ScTeCl, nanosheet, uniaxial ε = +1% along the shortest lattice translation | r2SCAN+rVV10 | direction-averaged hole mass mh (harmonic mean) 1.616 m_0
KNaAgI3 (Pmm2) | PBE+D3 | theoretical lowest direct bandgap 2.254 eV
SnGe2N4 (R3m), +2.4% biaxial strain in the (0001) plane | DFT (PBE) | strain along the (0001) plane normal -0.908 %
InGaPSb (Pmm2) | DFT (PBEsol) (remark: doubtful: the pseudopotential, basis or grid may have caused an error) | frequency of the lowest Γ-point optical mode (negative values denote imaginary frequencies) -66.49 cm^-1
Mn3IrAl3Sn (P-6m2) | MACE-MPA-0 (machine-learned potential) | Voigt–Reuss–Hill shear modulus 45.11 GPa | isotropic Young's modulus in the Voigt–Reuss–Hill (VRH) scheme 118.0 GPa | elastic constant C11 180.7 GPa | elastic constant C12 67.40 GPa | elastic constant C13 63.38 GPa | elastic constant C33 169.9 GPa
Ga2InBN4 (Cm) | DFT (PBEsol) | theoretical energy gap 1.11 eV
ZrVF6 (Fm-3m) | DFT (r2SCAN) | cell volume per atom 16.9 Å3/atom [experiment: volume 16.74 Å³/atom (diffraction)]
SrBiSe2F, nanosheet | HSE06@PBE | E_vac − E_CBM 4.34 eV
LuScSi2O7 (C2/m), C2 order with 67% unlike pairs | DFT (PBEsol) | electron effective mass m* 2.19 m_0
GaPN2O (Cm), +3% biaxial strain in the (001) plane, other dimensions held | SevenNet-0 (machine-learned potential) | strain energy Es 21.70 meV/atom | mean in-plane stress (negative in compression) 8.709 GPa
Bi2Sb2Se3Te3 (R3m) | PBE+D3 | theoretical lowest direct bandgap 0.219 eV
W2MoSi6 (C222), uniaxial strain ε = -1% along [001] | DFT (PBEsol) | a 4.592 Å | b lattice parameter 7.963 Å | lattice constant c 6.531 Å | mass density 8.790 g/cm³ | mean distance to the closest neighbouring atom 2.540 Å | shortest Si–X distance (X in the first shell) 2.534 Å
Pt2Ag2AlAs (P4mm), -1% biaxial strain in the (100) plane | revPBE | electronic density of states near the Fermi level (within about 0.2 eV) 0.541 states/eV per atom
TiSiC2 (P3m1), (0001) biaxial strain, ε = +1% | DFT (LDA) (remark: doubtful) | static εr 19.6
AgBiCl4, nanosheet | DFT (PBEsol) (remark: doubtful) | direction-averaged hole mass mh (harmonic mean) 1.338 m_0
Ni2AuIn3 (Cmmm) | DFT (PBE) | formation energy per atom -0.19 eV/atom